Q: What does DFT (PBEsol) give for BaGaBO3F2 in P-62c?
A: The elastic stiffness coefficient c33 is 88.37 GPa and the elastic stiffness coefficient c44 is 38.00 GPa.

Q: What does DFT (PBEsol) give for AgAu3O2 in #166 (remark: doubtful)?
A: The ε(0) is 12.5.

Q: What does DFT (PBEsol) give for SrFeCO2 in #123 (-4.5% axial strain in the [001] direction)?
A: The volume per atom is 11.2 Å³/atom.

Task: estimate the MS2 result for Hf3SnO8 in I212121.
Answer: calculated energy band gap 4.20 eV

Q: What does DFT (PBEsol) give for PtPd2Cd in #12 (ε_biax = +0.75% in the (100) plane)?
A: The volume per atom is 15.7 Å³/atom.

Q: What does DFT (PBEsol) give for t-zirconium oxide (+1.6% axial strain in the [100] direction)?
A: The minimum optical phonon frequency ω_min at the Γ point (imaginary modes negative) is 70.54 cm⁻¹, the average ε∞ is 5.599 and the static refractive index n(0) averaged over directions is 2.366.
When ZrO2 (tetragonal, P42/nmc) is measured, the refractive index is 2.05 (film, visible region, approximate). When unstrained ZrO2 (tetragonal, P42/nmc) is measured, the electronic permittivity is 4.9 (orientation average).

Q: What does DFT (PBE) give for Ge5SiN8 in #6 (+1% axial strain in the [001] direction)?
A: The cell parameter a is 8.026 angstrom, the b-axis length is 3.075 angstrom, the c is 8.130 angstrom, the ρ_calc is 4.822 g/cm3, the mean NN distance is 1.822 angstrom and the smallest first-neighbour distance of germanium is 1.836 angstrom.

Q: What does DFT (PBEsol) give for NaLiV2O6 in C2/c (+1% biaxial strain in the (001) plane)?
A: The maximum first-shell V–neighbour separation r_max is 1.789 angstrom and the out-of-plane strain ε⊥ for the (001) orientation is -0.429 %.

Task: estimate the revPBE result for Sc2InGaO6 in #146 (-1% axial strain in the [0001] direction).
Answer: CBM effective mass 0.40 mₑ

Task: estimate the MS2 result for HfSi7C8 in #156.
Answer: calculated energy band gap 1.17 eV

Task: estimate the DFT (PBE) result for MnPtTe2 in #164.
Answer: N(E) within ~0.4 eV of EF 0.635 states/eV per atom and highest spin magnetic moment among all atomic sites 3.683 μB

Task: estimate the MACE-MPA-0 (machine-learned potential) result for MgSc2C2 in #187 (ε_biax = -0.5% in the (0001) plane).
Answer: minimum optical phonon frequency ω_min at the Γ point (imaginary modes negative) 21.45 cm⁻¹

Task: estimate the DFT (PBEsol) result for an isolated sheet of SnBiSbS4 (remark: without LO-TO splitting).
Answer: maximum zone-center phonon frequency (no LO-TO splitting) 267 cm⁻¹

Q: What does r2SCAN meta-GGA give for Y2ZrSiO7 in #8?
A: The enthalpy of formation is -3.59 eV/atom.

Task: estimate the SevenNet-0 (machine-learned potential) result for NaLiTa2O6 in #65 (remark: without LO-TO splitting).
Answer: maximum zone-center phonon frequency (no LO-TO splitting) 883 cm⁻¹

Q: What does revPBE give for diamond cubic elemental silicon in #227?
A: The volume per atom is 20.6 Å³/atom.
In the lab, Si (Fd-3m) shows a volume of 20.02 Å³/atom (300 K, diffraction).